Simulation summary

SnSi<sub>2</sub>Ge<sub>3</sub> (Imm2), [001] axis strained by +1%, remaining dimensions unchanged | SevenNet-0 (machine-learned potential) | wavenumber of the lowest-lying optical phonon at the Brillouin zone centre (negative if imaginary): 66.63 cm⁻¹
BeZn<sub>2</sub> (Amm2) | GGA-PBE | volume per atom: 13 A^3/atom
InGaAlN<sub>3</sub> (P3m1), ε_[0001] = +2.4%, uniaxial | HSE06@PBE | calculated bandgap: 1.7 eV
NbAs (P6<sub>3</sub>mc) | GGA-PBE | calculated bandgap: 0.0 eV; vs expt.: NbAs (I41md): band gap 0 eV (metallic, no gap)
K<sub>5</sub>NaSe<sub>3</sub> (P-62m), under 6 GPa | GGA-PBE | volume per atom: 28 A^3/atom
La<sub>2</sub>ScFeO<sub>6</sub> (P4/mmm) | GGA-PBE | volume per atom: 12 A^3/atom
GaAl<sub>2</sub>P<sub>3</sub> (I-4m2), at the lattice parameters of GaAl<sub>2</sub>As<sub>3</sub> | r²SCAN | effective mass of electrons: 0.19 m0
beta-Ge<sub>3</sub>N<sub>4</sub>, ε_[1-100] = +1.5%, uniaxial | GGA-PBEsol | calculated bandgap: 2.0 eV
double perovskite Ba<sub>2</sub>CaOsO<sub>6</sub>, ε<sub>biax</sub> = -0.5% in the (111) plane | GGA-PBEsol (remark: not the ground state) | net magnetic moment μ: 0.2 Bohr magnetons per atom
B1 TaC | GGA-PBE (remark: without LO-TO splitting) | highest Γ-point phonon frequency: 538 cm⁻¹
SnGeO4 (Cmmm), +2% uniaxial strain along [001] | HSE06@PBE | calculated bandgap: 2.2 eV
CsBiF6 (R-3), +1% biaxial strain in the (0001) plane, other dimensions held | HSE06@PBE | calculated lowest direct band-gap energy E<sub>dir</sub>: 5.064 eV
Ga6Al2P7As (P3m1), +0.75% biaxial strain in the (0001) plane | GGA-PBEsol | harmonic mean of the directional hole effective masses: 0.313 m0 | E<sub>strained</sub> − E<sub>unstrained</sub>: 1.256 meV/atom | mean in-plane stress (negative in compression): 1.414 GPa
LiAuO (Fddd) | optB88-vdW (remark: doubtful: it relaxed to a cell whose proportions differ from the given one's by over 8%) | harmonic mean of the directional hole effective masses: 0.316 m0
In<sub>2</sub>GaAlS<sub>5</sub>O (Cm), ε_[010] = -1.2%, uniaxial | r²SCAN | longest S–neighbour distance in the first coordination sphere: 2.802 Å | mean strain normal to the load axis: 0.287 %
Li<sub>8</sub>HfO<sub>6</sub> (R-3), under 2.5 GPa | r²SCAN | lattice parameter along the a axis: 5.398 Å | cell length c: 15.22 Å | density: 4.281 g/cc | mean NN distance: 1.911 Å | mean bond length between the Hf site and its 6 nearest neighbours: 2.086 Å
HfZrSi<sub>2</sub> (P2<sub>1</sub>/c), ε_[001] = +3%, uniaxial | PET-MAD-S 1.6 (machine-learned potential) | E<sub>strained</sub> − E<sub>unstrained</sub>: 9.626 meV/atom | σ (uniaxial, tension positive): 5.870 GPa
MgCd<sub>4</sub>ZnS<sub>6</sub> (P3m1) | r²SCAN | heat of formation: -1.0 eV per atom
SnWO5 (Pm), -3.6% uniaxial strain along [001], other dimensions held | GGA-PBEsol (remark: doubtful: the gap is so narrow that the bands may be inverted) | effective mass of electrons: 0.50 m0
Pd2Ni2GeSi3 (Pm), +1% biaxial strain in the (001) plane | AM05 | density of states N(E) averaged over approximately E<sub>F</sub> ± 0.2 eV: 0.299 states/eV per atom | E<sub>strained</sub> − E<sub>unstrained</sub>: 1.745 meV/atom | mean in-plane stress (negative in compression): 2.081 GPa
BaPbHf2O6 (P4/mmm), -2.4% biaxial strain in the (001) plane | r2SCAN+SOC | calculated bandgap: 3.0 eV
24R-SiC | DFT-LDA | volume per atom: 10 A^3/atom; vs expt.: volume 10.37 Å³/atom (24-layer polytype, diffraction)
RbSrVO4 (P212121) | PBE+U | highest spin moment of any atom: 0.000 Bohr magnetons
LiC (Immm) | GGA-PBE | wavenumber of the lowest-lying optical phonon at the Brillouin zone centre (negative if imaginary): 287.1 cm⁻¹ | direction-averaged optical dielectric constant: 3.309 | n<sub>∞</sub> (orientational average): 1.819
MgZnO2 (R-3m), +1.5% uniaxial strain along [0001] | GGA-PBE | mean strain normal to the load axis: -0.318 %
Mg<sub>4</sub>HfSiO<sub>8</sub> (C2/m) | MACE-MPA-0 (machine-learned potential) | volume per atom: 11 A^3/atom
K2Hg3Ge2Te8 (C2) | PET-OMat-S (machine-learned potential) | wavenumber of the lowest-lying optical phonon at the Brillouin zone centre (negative if imaginary): 17.36 cm⁻¹
baddeleyite-type TaNO, ε_[100] = -0.75%, uniaxial | GGA-PBE | effective mass of electrons: 0.76 m0
L12 TaIr3 (Pm-3m) | r²SCAN | density of states N(E) averaged over approximately E<sub>F</sub> ± 0.2 eV: 0.318 states/eV per atom | average Fermi velocity: 6.534 10⁵ m/s | Hill-averaged shear modulus G<sub>H</sub>: 220.8 GPa | E<sub>Hill</sub>: 544.1 GPa | c<sub>11</sub>: 560.8 GPa | c<sub>12</sub>: 228.1 GPa
ThRu<sub>2</sub>Sn<sub>2</sub> (I4/mmm) | PET-OMat-S (machine-learned potential) | volume per atom: 22 A^3/atom
InGaAlSb<sub>3</sub> (Imm2), ε<sub>biax</sub> = +2% in the (100) plane | PET-OMat-S (machine-learned potential) | wavenumber of the lowest-lying optical phonon at the Brillouin zone centre (negative if imaginary): 44.04 cm⁻¹
GeSi<sub>2</sub>C<sub>2</sub>Sn (Cm), ε_[010] = +1.5%, uniaxial | r²SCAN | density of states N(E) averaged over approximately E<sub>F</sub> ± 0.2 eV: 0.028 states/eV per atom | E<sub>strained</sub> − E<sub>unstrained</sub>: 2.069 meV/atom | σ (uniaxial, tension positive): 3.042 GPa